Calculated properties

formula  space group  system  theory  remark  result  observed
SnSTe  -  sheet  PBEsol  -  D(E) averaged from about 0.4 eV below to about 0.4 eV above EF 0.367 states/eV per atom  -
alpha-germanium(II) selenide  No. 62  nanosheet, 2-layer slab  HSE06@PBE  -  valence band maximum below the vacuum level 4.78 eV  GeSe (orthorhombic layered, Pnma): ionisation energy = 5.48 eV (XPS)
Pt2BiP3  No. 4  -  PBEsol  -  heat of formation -0.46 eV atom⁻¹  -
defect chalcopyrite zinc selenogallate  -  -  PBE  -  orientationally averaged electronic relative permittivity εr,∞ 7.705; polarization-averaged long-wavelength refractive index 2.776  -
Hf2Zr2Se3S5  -  nanosheet  PBE  -  unit-cell edge length a 7.420 Å; lattice parameter b 12.84 Å; avg. NN distance rNN 2.584 Å; vertical distance between the top and bottom atoms 3.256 Å; average distance d_avg from S to the 3 nearest atoms 2.564 Å  -
HfScN2  No. 123  -  r2SCAN  -  volume 11.4 Å^3/atom  -
Al3P2As (11-20)  No. 156  9.8 Å thick film  LDA  -  valence band maximum below the vacuum level 5.73 eV  -
B2 VMn  -  molybdenum substitutional on manganese (Mo_Mn), 25% Mo substitution  PBE  doubtful  volumetric strain based on volume per atom 6.674 %  -
FePtPd2Ni4  Pmm2  neutral Ni vacancy (site 4 of 4), under -0.5% of biaxial strain in the (010) plane ({100} on the underlying tetragonal axes), 32-atom cell  r2SCAN  -  D(E) averaged from about 0.4 eV below to about 0.4 eV above EF 0.841 states/eV per atom; spin polarisation of the electronic states near the Fermi level -56.01 %; total magnetization of the cell 26.94 μ_B; maximum atom-resolved spin moment 3.252 μ_B  -
FeSe (iron monoselenide)  No. 186  -  PBE  not the ground state  unit-cell edge length a 3.897 Å; lattice constant c 6.691 Å; crystallographic density Dx 5.088 g/cm3; avg. NN distance rNN 2.418 Å; minimum nearest-neighbour distance 2.418 Å  FeSe (P4/nmm): density = 6.78 g/cm³
wurtzite magnesium telluride (10-10)  -  8.0 Å thick film  r2SCAN  -  electron affinity χ 3.08 eV  -
NbW2MoS8  No. 187  -  LDA  doubtful: it includes the strain energy of another functional's geometry  heat of formation -1.08 eV atom⁻¹  -